## MgZn2S2Se (P3m1)
r2SCAN meta-GGA results
electron effective mass: 0.19 m₀

## Ta2V2CN (Pm)
PBEsol+DMFT results
largest screened d-shell local moment in the paramagnetic phase: 0.188 Bohr magnetons
maximum instantaneous local moment of a d shell: 1.813 Bohr magnetons
m*/m_band: 1.218

## CdRbCl3 (P63/mmc)
PET-MAD-S 1.6 (machine-learned potential) results
remark: without LO-TO splitting
maximum zone-center phonon frequency (no LO-TO splitting): 264 cm-1

## In2AlCo5 (I4/mmm)
DFT (PBEsol) results
ν (Hill average): 0.332
longitudinal acoustic velocity (polycrystalline average): 5.348 km s⁻¹
polycrystalline transverse sound velocity: 2.684 km s⁻¹
elastic Debye temperature θ_D: 382.3 K

## LaAuGa (Imm2)
PET-OMat-S (machine-learned potential) results
E_f: -0.84 eV atom⁻¹

## HgZn3Se2Te2 (R3m), +2% uniaxial strain along [1-100]
DFT (PBEsol) results
computed band gap E_g: 0.00 eV

## PtRhSi (F-43m)
r2SCAN meta-GGA results
E_f: -0.86 eV atom⁻¹

## GaZr3 (Pm-3n)
HSE06 hybrid DFT results
DOS within ~0.2 eV of E_F: 0.796 states/eV per atom

## Zn3V (Fm-3m)
HISS results
atomic volume: 14.8 Å3/atom
observed: Zn3V (Pm-3m): volume = 14.24 Å³/atom (diffraction)

## Cu3Au-type Ni3Mn, -1.6% biaxial strain in the (001) plane
MACE-MPA-0 (machine-learned potential) results
atomic volume: 11.3 Å3/atom
observed: unstrained Ni3Mn (Pm-3m): volume = 11.60 Å³/atom (diffraction)

## ErSF (P4/nmm)
HSE12s results
remark: not the ground state
net magnetic moment μ: 1.00 Bohr magnetons per atom

## ordered FrRb3Te1.5Se0.5 (Fmm2)
r2SCAN meta-GGA results
electron effective mass: 0.31 m₀

## Ga3BP4 (Amm2)
SG4 results
m_h* (harmonic average over directions): 0.233 m₀
Voigt–Reuss–Hill shear modulus: 62.26 GPa
Hill Young's modulus E_H: 154.2 GPa
ν (Hill average): 0.238
empirical Vickers hardness estimate: 9.401 GPa

## ScNa2O6Cl (R-3)
rVV10 results
lowest zone-center optical phonon frequency (negative if imaginary): 97.38 cm-1

## AgCNS (C2/c), +3% shear strain between [010] and [100]
r2SCAN meta-GGA results
remark: doubtful: it relaxed to a cell whose proportions differ from the given one's by over 8%; without LO-TO splitting
maximum zone-center phonon frequency (no LO-TO splitting): 2185 cm-1
observed: unstrained AgCNS (C2/c): highest zone-centre phonon = 2150 cm⁻¹ (powder, Raman)

## SnNi3N (Pm-3m), +3% biaxial strain in the (111) plane, other dimensions held
DFT (PBEsol) results
remark: without LO-TO splitting
maximum zone-center phonon frequency (no LO-TO splitting): 428 cm-1